1. nickel gallium sulfide (NiGa2S4), free-standing 2D crystal: r²SCAN mean density of states in a window of roughly ±0.4 eV centred on E_F 0.026 states/eV per atom, spin polarization ratio near the Fermi energy -44.80 %, maximum spin magnetic moment on a single atom 1.341 μB
2. hexagonal zinc telluride (P63mc), neutral vacancy on the Te sublattice (VTe), 36-atom cell: PBE+D3 calculated max. energy gap near E_F 1.383 eV, calculated energy gap between occupied and unoccupied states 1.383 eV [lab value: ZnTe (P63mc): band gap = 2.3 eV (nanostructure, micro-photoluminescence of single nanowires at room temperature)]
3. Pb2SSe, sheet: HSE (remark: doubtful) electron affinity χ 2.74 eV
4. (001)-oriented beta-sodium borohydride surface (P42/nmc), 8.7 Å film: GGA-PBEsol calculated E_g (direct) 5.791 eV
5. (11-20)-oriented B2NP surface (R3m), 7.2 Å film: GGA-PBE (remark: doubtful: it includes the strain energy of another functional's geometry) surface energy 0.54 J m-2
6. Bi4SSb4SeTe10 (P1): PBE0 calculated bandgap energy 1.03 eV
7. In3P2As (I-4m2), neutral In vacancy (next to 4 P), 30-atom cell, from the pure elements: GGA-PBEsol formation energy E_f 4.14 eV
8. α-quartz GeO2 (P3221), (0001) surface, 9.5 Å film: GGA-PBEsol ionization potential (IP) 8.24 eV
9. NbV (Pm-3m): WC V/N 15.3 A^3/atom
10. β-Si3N4 (P63/m), (0001) surface, 7.3 Å film: HSE06@PBE calculated bandgap energy 3.27 eV [lab value: bulk Si3N4 (amorphous): band gap = 5.0 eV (298 K)]
11. (0001)-oriented β-germanium nitride surface, 4.6 Å film: PBE+D3(BJ) electron affinity χ 5.58 eV
12. (100)-oriented Ga2NaZn2 surface (I4/mmm), 7.9 Å film: GGA-PBEsol calculated bandgap energy 0.00 eV